At the r2SCAN+rVV10 level, ReNCl4 (space group No. 79) shows an enthalpy of formation of -0.65 eV atom⁻¹.
At the r2SCAN+rVV10 level, Ca2CdSb2 (space group Cmc21) shows a mean atomic volume of 29.3 Å^3/atom. Experimentally, Ca2CdSb2 (Pnma) has a volume of 29.25 Å³/atom (120 K, diffraction).
According to r²SCAN, scheelite LaNbO4 has a highest Γ-point phonon frequency without LO–TO splitting of 807 1/cm, a Raman shift of the strongest line from 700 to 1400 cm⁻¹ of 807 1/cm, a differential Raman cross-section per unit volume of the most intense peak between 700 and 1400 cm⁻¹ of 295.6 10⁻⁹ per cm and steradian, a Raman efficiency summed over all non-longitudinal modes between 700 and 1400 cm⁻¹ of 295.6 10⁻⁹ per cm and steradian and an area of the most intense Raman band in the 700–1400 cm⁻¹ range as a percentage of the full-spectrum area of 24 %. In experiments on LaNbO4 (monoclinic fergusonite, C2/c), the highest zone-centre phonon is 803.4 cm⁻¹ (powder, 300 K, Raman spectroscopy).
At the r2SCAN+rVV10 level, RbIBr2 (space group No. 11) shows an enthalpy of formation of -1.05 eV atom⁻¹.
At the r2SCAN+D4 level, Ga2Se5 (space group No. 4) shows a mean atomic volume of 26.8 Å^3/atom.
At the r²SCAN level, Li2BeSi (space group P63/mmc) shows a phonon-limited resistivity at 300 K along the most conductive direction (r2SCAN) of 19.65 μΩ·cm, a r2SCAN electrical resistivity anisotropy ratio (max/min) of 3.87, a r2SCAN electron-phonon resistivity at 77 K in the Ziman approximation of 1.42 μΩ·cm, a phonon-limited (1/ρ)(dρ/dT) at T = 300 K of 0.487 % per K, a Drude relaxation time at 300 K (r2SCAN) of 28.0 fs and a Drude plasma frequency calculated with r2SCAN of 2.59 eV.
At the self-consistent phonons (a learned potential corrected by PBEsol, on DFT's structure as the potential relaxed it when warm) level, RhBe3 (space group No. 194) (temperature: 300) shows a minimum static SCPH frequency in the superlattice at 300 K with a PBEsol-corrected potential of 29 1/cm, a static ω_min of the cell-doubling modes (SCPH, 300 K, PBEsol-corrected potential) of 43 1/cm, a static SCPH frequency of the lowest Γ-point optical mode at 300 K with a PBEsol-corrected potential of 29 1/cm, a SCPH anharmonicity parameter σ at 300 K with a PBEsol-corrected interatomic potential of 0.23, an average atomic volume at 300 K calculated within SCPH on a PBEsol-corrected potential of 9.38 Å^3/atom and a phonon free energy Fph (300 K, SCPH, PBEsol-corrected machine-learning force field) of 47.7 meV atom⁻¹.
At the linear response in PBEsol level, Heusler ScPd2In (space group No. 225) shows an electron-phonon coupling strength of 0.47.
According to HSE06+D3, CdCl2 (space group No. 166) has a mean atomic volume of 24.4 Å^3/atom. In the lab, CdCl2 (R-3m) shows a volume of 24.94 Å³/atom (diffraction).
According to r²SCAN, monoclinic FeGe has an enthalpy of formation of 0.03 eV atom⁻¹.
At the r2SCAN+rVV10 level, Sr3Ge2O4Te3 (space group No. 160) shows an enthalpy of formation of -2.02 eV atom⁻¹.
At the r2SCAN+D4 level, BiBr3 (space group No. 12) shows a mass density of 5.14 g cm⁻³ and a formation energy with respect to competing phases of -320 meV atom⁻¹. Experimentally, BiBr3 (P21/c) has a density of 5720 kg/m³, or 5.72 g/cm³ (298 K).